Calculated properties

Compound & Space group & Case & experimental value & Theory & Remark & Highest zone-center phonon frequency [cm⁻¹] \\
\hline
bismuth aluminum oxide BiAlO$_3$ & P4mm & - & - & PBEsol & without LO-TO splitting & 681 \\
sodium calcium lanthanum bromide NaCaLaBr$_6$ & P3 & - & - & HSE06 & without LO-TO splitting & 146 \\
CdZn$_3$S$_3$Se & P3m1 & - & - & PET-OMAD-S (machine-learned potential) & without LO-TO splitting & 334 \\
Ta2C & R-3m & - & - & PBEsol & without LO-TO splitting & 687 \\
orthorhombic BaSi$_2$ & - & (010) in-plane biaxial strain of -0.8% & BaSi2 (orthorhombic, Pnma): highest zone-centre phonon 486 cm⁻¹ (film, Raman microscopy) & PBEsol & without LO-TO splitting & 488 \\
wurtzite-stannite Cu$_2$CdSiSe$_4$ & - & uniaxially strained by +2% along [100] & - & HSE06 & without LO-TO splitting & 425 \\
BaAgSn intermetallic & P$\bar{6}$m2 & - & - & WC & without LO-TO splitting & 142 \\
CsRbK$_2$Au$_2$Sb$_2$ & Pm & (001) biaxial strain, ε$_∥$ = -1.5%, ε$_⊥$ = 0 & - & r²SCAN & without LO-TO splitting & 179 \\
YAsO3 & R3m & - & - & PBEsol & without LO-TO splitting & 724 \\
YMnPb intermetallic & P6$_3$/mmc & - & - & MACE-MPA-0 (machine-learned potential) & without LO-TO splitting & 174 \\
magnesium mercury sulfide MgHg$_2$S$_3$ & Immm & in the MgCd$_2$S$_3$ lattice & - & r²SCAN & without LO-TO splitting & 253 \\
calcium vanadium palladium oxide CaV$_2$PdO$_8$ & P$\bar{3}$ & - & - & r2SCAN+D3(BJ)-ATM & without LO-TO splitting & 981 \\
hafnium niobium titanium carbide HfNbTi$_2$C$_4$ & Cmmm & - & - & PET-MAD-S 1.6 (machine-learned potential) & without LO-TO splitting & 757 \\
Mn3Si & Pm-3m & on the lattice of Mn3Ge & - & HSE06 & doubtful; without LO-TO splitting & 226 \\
rubidium gold carbide RbAuC$_2$ & P4/mmm & uniaxially strained by -1.5% along [001] & unstrained RbAuC2 (P4/mmm): highest zone-centre phonon 1991 cm⁻¹ (powder, Raman) & PBEsol & without LO-TO splitting & 2039 \\
Be$_2$Hg$_2$STe$_3$ & Pmm2 & - & - & PET-MAD-S 1.6 (machine-learned potential) & without LO-TO splitting & 476 \\
sodium silver fluoride NaAgF$_2$ & P6$_3$/mmc & - & - & r²SCAN & without LO-TO splitting & 400 \\
PtPd$_2$In intermetallic & P4/mmm & - & - & r²SCAN & without LO-TO splitting & 193 \\
Mg$_2$Zn$_2$SSe$_3$ & P3m1 & uniaxially strained by +2% along [11$\bar{2}$0] & - & r²SCAN & without LO-TO splitting & 370 \\
yttrium rhodium phosphide YRhP & P$\bar{6}$2m & - & - & PBEsol & without LO-TO splitting & 348 \\
TlGaPAs & R3m & - & - & r²SCAN & without LO-TO splitting & 348 \\
NiZn$_8$ intermetallic & I4/mmm & - & - & PET-OMat-S (machine-learned potential) & without LO-TO splitting & 177 \\
LaPtSn intermetallic & P$\bar{6}$m2 & (11$\bar{2}$0) in-plane biaxial strain of -3.6% & - & HSEsol & without LO-TO splitting & 188 \\
SnGeSi$_4$ & I$\bar{4}$m2 & applied [110]–[001] shear of +1.2% & - & r²SCAN & without LO-TO splitting & 467 \\
B2 MnPd & Pm-3m & +5.4% shear strain between [110] and [001] & - & MACE-MPA-0 (machine-learned potential) & not the ground state; without LO-TO splitting & 212 \\
cesium sodium cadmium antimonide CsNaCd$_2$Sb$_2$ & P$\bar{3}$m1 & - & - & PBEsol & without LO-TO splitting & 176 \\
HfSiC2 & Pmc21 & - & - & SevenNet-0 (machine-learned potential) & without LO-TO splitting & 770 \\
BaZnGa intermetallic & P6$_3$/mmc & - & - & PBEsol & without LO-TO splitting & 183 \\
IrPd intermetallic & P4/mmm & - & - & N12 & without LO-TO splitting & 205 \\
Mo$_2$Al intermetallic & I4/mcm & - & - & HSE06 & without LO-TO splitting & 525 \\
zinc-blende CdS & F-43m & +1% uniaxial strain along [001] & CdS (F-43m): highest zone-centre phonon 246 cm⁻¹ (film, 4.1 nm, 100 K, in situ resonant Raman) & r²SCAN & without LO-TO splitting & 230 \\
silver tin gallium fluoride AgSnGaF$_6$ & P312 & in the NaSnGaF$_6$ lattice & - & PBEsol & without LO-TO splitting & 509 \\